Q: What does PBEsol give for orthorhombic Ge2N2O [No. 44] (+1.6% biaxial strain in the (001) plane)?
A: The volume per atom is 14.1 Å^3/atom.
Measurements on unstrained Ge2N2O (Cmc21) find a volume of 13.68 Å³/atom (diffraction).

Q: What does PBEsol give for monoclinic Na2CaSnSTe3 [No. 8] (remark: doubtful)?
A: The one-third of the trace of the high-frequency dielectric tensor is 5.306 and the n_avg (long-wavelength limit, mean over directions) is 2.304.